DFT results

When CsCl-type PbTe is calculated with HSEsol, the computed band-gap energy is 0.0 eV. Measurements on PbTe (face-centred cubic) find a band gap of 0.29 eV.
We ran HSE06@PBE on BeBrI in Ima2, orthorhombic and found that its computed band-gap energy is 5.5 eV.
We ran DFT-PBE on Bi2CaO6Sn in R-3, rhombohedral ((0001) biaxial strain, ε_∥ = +1.5%, ε_⊥ = 0) and found that its computed band-gap energy is 3.0 eV.
We ran DFT (LDA) on Al2CoNi in P4/mmm, tetragonal (at 12 GPa) and found that its computed band-gap energy is 0.0 eV.
We ran GW (G0W0@PBE) on hexagonal ILi ((0001) biaxial strain, ε_∥ = +2.4%, ε_⊥ = 0) and found that its computed band-gap energy is 6.3 eV. In the lab, ILi (P63mc) shows an optical gap of 6.12 eV (film, exciton spectrum).
When siderite (CFeO3) (ferromagnetic configuration) is calculated with HSE03, the computed band-gap energy is 0.0 eV.
We ran DFT-HSE06 on SiC in P-6m2 (-1% uniaxial strain along [1-100]) and found that its computed band-gap energy is 2.6 eV. When unstrained SiC (phase not stated) is measured, the band gap is 3.23 eV (one of several polytypes).
When ordered Hf0.5Zr0.5O2 in P-4m2, tetragonal (at 20 GPa) is calculated with GW (G0W0@PBE), the computed band-gap energy is 5.8 eV.